* Li<sub>3</sub>Ag<sub>3</sub>Sn in P6<sub>3</sub>/m, (20-21) surface plane: r2SCAN+rVV10 workfunction 3.67 eV
* Fe<sub>13</sub>Ge<sub>2</sub> in P-1, (2 1 2) surface plane: r²SCAN workfunction 4.67 eV
* β-Ti<sub>3</sub>Au in Pm-3n, (2 1 0) surface plane: r²SCAN workfunction 3.87 eV
* PdSe (palladium(II) selenide) in P4<sub>2</sub>/m, (1 1 0) surface plane: r2SCAN+rVV10 workfunction 5.51 eV
* Pt<sub>6</sub>Si<sub>5</sub> in P2<sub>1</sub>/m, (1 0 -1) surface plane: r²SCAN workfunction 4.84 eV
* Rh2CdGe in P4/mmm, (101) surface: r²SCAN workfunction 4.52 eV
* Ce3Ag4Sn4 in Immm, (114) surface: r²SCAN workfunction 3.81 eV
* Sn4SbTe3 in I4/mmm, (101) surface: r2SCAN+rVV10 workfunction 4.51 eV
* Zr<sub>2</sub>Zn<sub>2</sub>Al in Cmmm, (0 4 1) surface plane: r²SCAN workfunction 3.98 eV
* BiSn<sub>7</sub>O<sub>16</sub> in Immm, (1 0 0) surface plane: r²SCAN workfunction 6.21 eV
* Pt5Si2 in C2/c, (311) surface: r²SCAN workfunction 5.32 eV
* LaTi<sub>7</sub>Ta<sub>8</sub>C<sub>16</sub> in P-1, (3 0 1) surface plane: PBEsol workfunction 3.49 eV
* ZrTa<sub>2</sub>Se<sub>6</sub> in C2/m, (2 0 -1) surface plane: r2SCAN+D4 workfunction 4.96 eV
* AgPd<sub>3</sub>S<sub>4</sub> in P4<sub>2</sub>/m, (1 1 0) surface plane: r²SCAN workfunction 5.69 eV
* Sr<sub>7</sub>Nb<sub>6</sub>O<sub>21</sub> in R-3, (0001) surface plane: r²SCAN workfunction 2.32 eV
* inverse perovskite Ca<sub>3</sub>PbO, (1 0 0) surface plane: r²SCAN workfunction 1.87 eV; vs experimental value: Ca3PbO (Pm-3m): work function = 3.5 eV (single crystal, (001) face, UPS)